Ba₆Sc₂Ga₄O₁₅ (Cc) was studied in r²SCAN, where its static k value equals 24.4. Within r²SCAN, Ho₄PdGa₁₂ (Im-3m) is found to have a crystallographic density D_x of 8.57 g/cm3, a decomposition energy ΔE_d (compound minus competing phases) of -15 meV atom⁻¹ and a DOS at the Fermi level of 0.18 per eV per atom. Within an estimate of Ce³⁺'s light (PBEsol ΔSCF and a learned potential's force constants, scaled to measurement), Na₃GdI₆ (C2) is found to have an estimated Ce³⁺ 5d→4f emission energy of 3.19 eV. Within r²SCAN, tetragonal spinel MnV₂O₄ (I4₁/amd) is found to have a crystallographic density D_x of 4.86 g/cm3, a decomposition energy ΔE_d (compound minus competing phases) of 13 meV atom⁻¹ and a cohesive energy per atom of 5.89 eV/atom. As measured, MnV2O4 (cubic spinel, Fd-3m) has a density of 4.76 g/cm³ (pycnometry). Within r2SCAN+rVV10, PrTeCl (P4/nmm) is found to have a formation energy from the elements of -2.23 eV/atom. BeHf₆N₄ (R-3m) was studied in r²SCAN, where its B_0 equals 190 GPa. Within HSE, BaSr₅O₆ (C2/m) is found to have a computed minimum direct energy gap of 4.44 eV and a computed band gap with SOC of 4.41 eV. The (210) surface of Cd2TiO4 (Fd-3m) was studied in r²SCAN, where its surface energy γ equals 1.12 J/m². Ge₇Si (P-43m) was studied in r2SCAN+rVV10, where its formation energy from the elements equals 0.00 eV/atom. orthorhombic LaInO₃ was studied in r²SCAN (remark: without LO-TO splitting), where its ω_max(Γ) equals 611 cm^-1. Within HSE, RbZn₄(BO₃)₃ (P2/c) is found to have a computed E_g of 4.77 eV. Within r2SCAN+rVV10, BaAg (P6₃/mmc) is found to have a cell volume per atom of 40.9 Å3/atom. Experimentally, BaAg (Pnma) has a volume of 35.86 Å³/atom (diffraction). Within r2SCAN+rVV10, Ba₂Sb₃ (P2₁/c) is found to have a lowest formation energy of an A_B + B_A antisite defect pair of 2.11 eV. RbCu₂I₃ (Cmcm) was studied in HSE, where its computed minimum direct energy gap equals 3.58 eV and its computed band gap with SOC equals 3.37 eV. Within r²SCAN, the (001) surface of SrCu₉Sn₄ (I4/mcm) is found to have a r2SCAN energy change on adsorption of H₂ without dissociation of -0.08 eV. Within r²SCAN, K₃Ta₃O₆(BO₃)₂ (P-62m) is found to have a magnetic moment of 0.00 Bohr magnetons per atom.